1. BAl3P2As2 (#25): GFN1-xTB (tight binding) Voigt–Reuss–Hill shear modulus 38.46 GPa, Young's modulus E in the Hill approximation 100.0 GPa, Poisson's ratio (Hill) 0.300, Vickers hardness (empirical model) 5.808 GPa, polycrystalline P-wave velocity 6.391 km/s, aggregate shear-wave velocity VS 3.413 km/s
2. In2Ag3Ge2 (#12): PET-OMat-S (machine-learned potential) (remark: doubtful) Voigt–Reuss–Hill shear modulus 14.81 GPa, Young's modulus E in the Hill approximation 40.64 GPa, Poisson's ratio (Hill) 0.372, polycrystalline P-wave velocity 2.996 km/s, aggregate shear-wave velocity VS 1.351 km/s, Debye temperature (elastic) 166.0 K
3. TaNbC (#164): DFT-r2SCAN (remark: doubtful) Voigt–Reuss–Hill shear modulus 127.7 GPa, Young's modulus E in the Hill approximation 327.8 GPa, elastic stiffness constant C11 449.2 GPa, elastic stiffness constant C12 155.0 GPa, elastic stiffness constant C13 144.8 GPa, elastic stiffness constant C33 490.1 GPa
4. HfNF (F-43m): PET-MAD-S 1.6+D3(BJ) (machine-learned potential) Voigt–Reuss–Hill shear modulus 79.26 GPa, Young's modulus E in the Hill approximation 213.6 GPa, elastic stiffness constant C11 478.2 GPa, elastic stiffness constant C12 110.4 GPa, elastic stiffness constant C44 41.48 GPa, Poisson's ratio (Hill) 0.347
5. In3Al4P4As3 (R3m): GFN1-xTB (tight binding) Voigt–Reuss–Hill shear modulus 21.80 GPa, Young's modulus E in the Hill approximation 58.73 GPa, elastic stiffness constant C11 100.5 GPa, elastic stiffness constant C12 49.36 GPa, elastic stiffness constant C13 42.88 GPa, elastic stiffness constant C33 103.9 GPa
6. GaAlSb2 (#156): PET-MAD-S 1.6 (machine-learned potential) Voigt–Reuss–Hill shear modulus 29.25 GPa, Young's modulus E in the Hill approximation 73.57 GPa, elastic stiffness constant C11 93.85 GPa, elastic stiffness constant C12 34.59 GPa, elastic stiffness constant C13 22.21 GPa, elastic stiffness constant C33 109.3 GPa
7. Hf4CNS2 (#149): MACE-MPA-0 (machine-learned potential) Voigt–Reuss–Hill shear modulus 100.5 GPa, Young's modulus E in the Hill approximation 252.1 GPa, ω_max(Γ) of the simulation cell 512.1 cm-1, total energy with respect to the P-3m1-ordered phase -6.093 meV per atom
8. GaAlP2 (#156): PET-MAD-S 1.6 (machine-learned potential) Voigt–Reuss–Hill shear modulus 48.98 GPa, Young's modulus E in the Hill approximation 122.2 GPa, elastic stiffness constant C11 151.7 GPa, elastic stiffness constant C12 52.72 GPa, elastic stiffness constant C13 34.89 GPa, elastic stiffness constant C33 178.7 GPa
9. AgPtAu2 (#187): EAM (force field) Voigt–Reuss–Hill shear modulus 33.35 GPa, Young's modulus E in the Hill approximation 93.12 GPa, elastic stiffness constant C11 206.7 GPa, elastic stiffness constant C12 139.8 GPa, elastic stiffness constant C13 108.7 GPa, elastic stiffness constant C33 219.0 GPa
10. InBAsSb (#25): PET-OMat-S (machine-learned potential) (remark: doubtful: the cell is unstable against strain in DFT) Voigt–Reuss–Hill shear modulus 14.42 GPa, Young's modulus E in the Hill approximation 40.01 GPa, Poisson's ratio (Hill) 0.387, polycrystalline P-wave velocity 3.700 km/s, aggregate shear-wave velocity VS 1.586 km/s, Debye temperature (elastic) 186.7 K
11. LaAg3Si2 (P6/mmm): PET-OMAD-S (machine-learned potential) Voigt–Reuss–Hill shear modulus 23.89 GPa, Young's modulus E in the Hill approximation 65.99 GPa, elastic stiffness constant C11 116.6 GPa, elastic stiffness constant C12 80.48 GPa, elastic stiffness constant C13 71.51 GPa, elastic stiffness constant C33 158.5 GPa
12. BaSrHfTiO6 (#131): SevenNet-l3i5 (machine-learned potential) Voigt–Reuss–Hill shear modulus 97.49 GPa, Young's modulus E in the Hill approximation 243.8 GPa, ω_max(Γ) of the simulation cell 813.1 cm-1, total energy with respect to the F-43m-ordered phase 7.996 meV per atom
13. Ca2CdSnS4 (P4/mmm): PET-OMAD-S (machine-learned potential) Voigt–Reuss–Hill shear modulus 32.63 GPa, Young's modulus E in the Hill approximation 83.41 GPa, elastic stiffness constant C11 136.7 GPa, elastic stiffness constant C12 23.64 GPa, elastic stiffness constant C13 26.59 GPa, elastic stiffness constant C33 136.8 GPa
14. CoNi3Sn4 (#10): MACE-MPA-0 (machine-learned potential) Voigt–Reuss–Hill shear modulus 42.62 GPa, Young's modulus E in the Hill approximation 113.1 GPa, Poisson's ratio (Hill) 0.327, polycrystalline P-wave velocity 4.437 km/s, aggregate shear-wave velocity VS 2.251 km/s, Debye temperature (elastic) 289.2 K
15. Si-III: PET-OMAD-S (machine-learned potential) Voigt–Reuss–Hill shear modulus 38.79 GPa, Young's modulus E in the Hill approximation 101.0 GPa, ΔE relative to C2/m 39.37 meV per atom, Poisson's ratio (Hill) 0.302, Vickers hardness (empirical model) 5.857 GPa, polycrystalline P-wave velocity 7.253 km/s; vs experiment: Si (Fd-3m): shear modulus = 68.9 GPa, Young's modulus = 160 GPa (298 K), Poisson's ratio = 0.23 (polycrystal), microindentation hardness = 11.28 GPa, longitudinal speed of sound = 8429 m/s, or 8.429 km/s
16. NaCl-type SnS: rev-vdW-DF2 Voigt–Reuss–Hill shear modulus 32.28 GPa, Young's modulus E in the Hill approximation 81.56 GPa, ΔE relative to Pnma 34.50 meV per atom, Poisson's ratio (Hill) 0.263, polycrystalline P-wave velocity 4.438 km/s, aggregate shear-wave velocity VS 2.515 km/s; vs experiment: SnS (Pnma): shear modulus = 23.1 GPa (at room temperature, from the speeds of sound, on a sintered polycrystal), Young's modulus = 39.6 GPa (ultrasonic pulse echo), Poisson's ratio = 0.37 (ultrasonic pulse echo), longitudinal speed of sound = 3715 m/s (ultrasonic pulse echo), transverse speed of sound = 1701 m/s, or 1.701 km/s (ultrasonic pulse echo)